Computed values

zincblende Si0.5Ge0.5 by DFT (LDA) => polycrystalline longitudinal elastic wave velocity v_l 6.454 km s⁻¹, shear sound speed (polycrystalline) 3.922 km s⁻¹, Debye temperature from elastic constants 470.7 K
AlGaAsSb (I2_12_12_1, #24) by DFT (PBEsol) => polycrystalline longitudinal elastic wave velocity v_l 4.758 km s⁻¹, shear sound speed (polycrystalline) 2.707 km s⁻¹, Debye temperature from elastic constants 303.5 K
Hf2CdSrO6 (Fm-3m, #225) by SevenNet-l3i5 (machine-learned potential) => polycrystalline longitudinal elastic wave velocity v_l 5.970 km s⁻¹, shear sound speed (polycrystalline) 3.257 km s⁻¹, Debye temperature from elastic constants 448.6 K
AlW3 (Pm-3n, #223) by DFT (PBEsol) => polycrystalline longitudinal elastic wave velocity v_l 5.450 km s⁻¹, shear sound speed (polycrystalline) 3.093 km s⁻¹, Debye temperature from elastic constants 413.3 K
nickel disilicide (NiSi2) (Fm-3m, #225) by SevenNet-l3i5 (machine-learned potential) => polycrystalline longitudinal elastic wave velocity v_l 6.120 km s⁻¹, shear sound speed (polycrystalline) 1.900 km s⁻¹, Debye temperature from elastic constants 271.5 K
CsCl-type PdLi (Pm-3m, #221) by SevenNet-l3i5 (machine-learned potential) => polycrystalline longitudinal elastic wave velocity v_l 3.539 km s⁻¹, shear sound speed (polycrystalline) 1.682 km s⁻¹, Debye temperature from elastic constants 236.5 K
AgAl3 (Pm-3m, #221) by MACE-MPA-0 (machine-learned potential) => polycrystalline longitudinal elastic wave velocity v_l 4.454 km s⁻¹, shear sound speed (polycrystalline) 1.536 km s⁻¹, Debye temperature from elastic constants 203.5 K
ordered Sc0.75Ga0.25N (Pm-3m, #221), lattice parameters set to Sc3InN4 values by DFT (PBE) => polycrystalline longitudinal elastic wave velocity v_l 8.102 km s⁻¹, shear sound speed (polycrystalline) 5.011 km s⁻¹, Debye temperature from elastic constants 720.9 K
AlPtNb6 (Pm-3, #200) by PET-OMAD-S (machine-learned potential) => polycrystalline longitudinal elastic wave velocity v_l 5.090 km s⁻¹, shear sound speed (polycrystalline) 2.580 km s⁻¹, Debye temperature from elastic constants 335.3 K
fcc chromium dihydride by DFT (r2SCAN) (remark: not the ground state; doubtful) => polycrystalline longitudinal elastic wave velocity v_l 6.136 km s⁻¹, shear sound speed (polycrystalline) 3.828 km s⁻¹, Debye temperature from elastic constants 661.9 K
Al2Sr (Fd-3m, #227), lattice parameters set to BaAl2 values by DFT (r2SCAN) => polycrystalline longitudinal elastic wave velocity v_l 5.059 km s⁻¹, Debye temperature from elastic constants 361.4 K
antifluorite potassium telluride by PET-OMat-S (machine-learned potential) => polycrystalline longitudinal elastic wave velocity v_l 2.998 km s⁻¹, shear sound speed (polycrystalline) 1.670 km s⁻¹, Debye temperature from elastic constants 153.9 K
STO (SrTiO3) (Pm-3m, #221), lattice parameters set to SrMnO3 values by PET-OMat-S (machine-learned potential) => polycrystalline longitudinal elastic wave velocity v_l 8.432 km s⁻¹, shear sound speed (polycrystalline) 4.836 km s⁻¹, Debye temperature from elastic constants 705.3 K [experiment: SrTiO3 (Pm-3m): Debye temperature = 433 K (oxygen-deficient, n-type); unstrained SrTiO3 (perovskite structure, Pm-3m): transverse speed of sound = 4.78 km/s (polycrystal); unstrained SrTiO3 (perovskite, Pm-3m): longitudinal speed of sound = 8.029 km/s (298 K, Hill average of single-crystal elastic constants, ultrasonic pulse)]
boron arsenide (BAs) (Fm-3m, #225) by MACE-MPA-0 (machine-learned potential) => polycrystalline longitudinal elastic wave velocity v_l 6.748 km s⁻¹, shear sound speed (polycrystalline) 3.815 km s⁻¹, Debye temperature from elastic constants 541.6 K [experiment: BAs (zincblende, F-43m): Debye temperature = 800 K]
AlGa2In2P5 (C2, #5), ordered C2 structure by GFN1-xTB (tight binding) => polycrystalline longitudinal elastic wave velocity v_l 5.444 km s⁻¹, shear sound speed (polycrystalline) 2.895 km s⁻¹, Debye temperature from elastic constants 336.3 K
galena (lead(II) sulfide) (Fm-3m, #225) by DFT (PBE) => polycrystalline longitudinal elastic wave velocity v_l 3.569 km s⁻¹, shear sound speed (polycrystalline) 2.033 km s⁻¹, Debye temperature from elastic constants 224.2 K [experiment: longitudinal speed of sound = 3.77 km/s (galena), transverse speed of sound = 1900 m/s, or 1.9 km/s (300 K, ultrasonic pulse-echo), Debye temperature = 227 K (200 K, calorimetric)]
rutile nickel(II) fluoride (P4_2/mnm, #136) by DFT (r2SCAN) => polycrystalline longitudinal elastic wave velocity v_l 6.202 km s⁻¹, shear sound speed (polycrystalline) 2.963 km s⁻¹, Debye temperature from elastic constants 446.0 K [experiment: longitudinal speed of sound = 6.147 km/s (rutile, 300 K, isotropic Hill average from single-crystal elastic constants, ultrasonic pulse), transverse speed of sound = 3.088 km/s (rutile, 300 K, isotropic Hill average from single-crystal elastic constants, ultrasonic pulse), Debye temperature = 459 K (single crystal, from elastic constants)]
rock-salt SnSe (Fm-3m) by DFT (PBEsol) => polycrystalline longitudinal elastic wave velocity v_l 3.919 km s⁻¹, shear sound speed (polycrystalline) 2.197 km s⁻¹, Debye temperature from elastic constants 244.6 K [experiment: SnSe (Pnma): longitudinal speed of sound = 2730 m/s, or 2.73 km/s (ultrasonic pulse echo), transverse speed of sound = 1250 m/s (ultrasonic pulse echo); SnSe (orthorhombic Pnma): Debye temperature = 206 K (single crystal, calorimetric, heat capacity)]
ordered Sn0.5Ge0.5 (P6_3mc, #186) by DFT (r2SCAN) => polycrystalline longitudinal elastic wave velocity v_l 4.329 km s⁻¹, shear sound speed (polycrystalline) 2.563 km s⁻¹, Debye temperature from elastic constants 276.0 K
zinc sulphate (ZnSO4) (F-43m, #216) by MACE-MPA-0+D3(BJ) (machine-learned potential) => polycrystalline longitudinal elastic wave velocity v_l 6.008 km s⁻¹, shear sound speed (polycrystalline) 2.063 km s⁻¹, Debye temperature from elastic constants 255.7 K
MnAuSi (F-43m, #216) by PET-OMat-S (machine-learned potential) => polycrystalline longitudinal elastic wave velocity v_l 3.898 km s⁻¹, shear sound speed (polycrystalline) 1.672 km s⁻¹, Debye temperature from elastic constants 214.3 K
Pt8Ni3Co (Pm-3m, #221) by SevenNet-0 (machine-learned potential) => polycrystalline longitudinal elastic wave velocity v_l 3.916 km s⁻¹, shear sound speed (polycrystalline) 1.173 km s⁻¹, Debye temperature from elastic constants 158.4 K
cubic stannic oxide (Pa-3, #205) by rigid-ion Morse (force field) => polycrystalline longitudinal elastic wave velocity v_l 7.320 km s⁻¹, shear sound speed (polycrystalline) 4.148 km s⁻¹, Debye temperature from elastic constants 615.4 K [experiment: SnO2 (P42/mnm): Debye temperature = 570 K; SnO2 (rutile, P42/mnm): longitudinal speed of sound = 7.14 km/s (polycrystal), transverse speed of sound = 3.84 km/s]
FeSi-type ruthenium monosilicide by PET-MAD-S 1.6 (machine-learned potential) => polycrystalline longitudinal elastic wave velocity v_l 5.589 km s⁻¹, shear sound speed (polycrystalline) 2.924 km s⁻¹, Debye temperature from elastic constants 412.9 K